First-principles data

Gd₃NbO₇ (gadolinium niobium oxide) (#7) was studied in r2SCAN shifted to the HSE06 gap, where its real part of the refractive index at 589 nm with the electric field 23° off the a axis equals 2.05, its refractive index nb at 589 nm equals 2.13 and its n(589 nm) at 51° from c equals 2.14.

Measurements on UGe3 (Pm-3m) find a volume of 18.60 Å³/atom (diffraction). AuCu3-type UGe₃ (#221) was studied in r2SCAN meta-GGA, where its atomic volume equals 19.0 Å^3/atom.

Within HSE06 hybrid DFT, C₂H₇ClN₄O₄S (#2) is found to have a calculated direct band gap of 4.47 eV and a calculated Eg (with SOC) of 4.46 eV.

Within HSE06 hybrid DFT, Al₂TeO₆ (#150) is found to have a calculated direct band gap of 5.07 eV, a calculated Eg (with SOC) of 5.08 eV and a calculated spin-orbit-corrected direct band-gap energy of 5.08 eV.

Within r2SCAN meta-GGA, the La-Pt-Ga-Bi compound La₂Pt₄Ga₃Bi (#115) is found to have a σ_abs/V for a small spherical nanoparticle in water at λ = 400–700 nm of 23 μm²/μm³ and a σ_abs/V for a small spherical nanoparticle in water at λ = 700–1350 nm of 5.1 μm²/μm³.

YPd3Ga2 (P63/mmc) was studied in r2SCAN meta-GGA, where its avg. Bader charge (Y) equals 1.82 e, its avg. Bader charge (Pd) equals -0.82 e and its avg. Bader charge (Ga) equals 0.33 e.

Within r2SCAN meta-GGA, the Pd-Be compound Pd₃Be (#63) is found to have a hyperbolic window width of 0.00 eV and an absorptive part ε2 of the interband dielectric function averaged from 800 to 2500 nm of 37.

Rh₄Pt₂In₂B (rhodium platinum indium boride) (#139) was studied in r2SCAN meta-GGA, where its elastic tensor component C11 equals 330 GPa, its elastic tensor component C12 equals 138 GPa, its elastic tensor component C13 equals 181 GPa, its elastic tensor component C33 equals 301 GPa, its elastic tensor component C44 equals 88.9 GPa and its elastic tensor component C66 equals 68.4 GPa.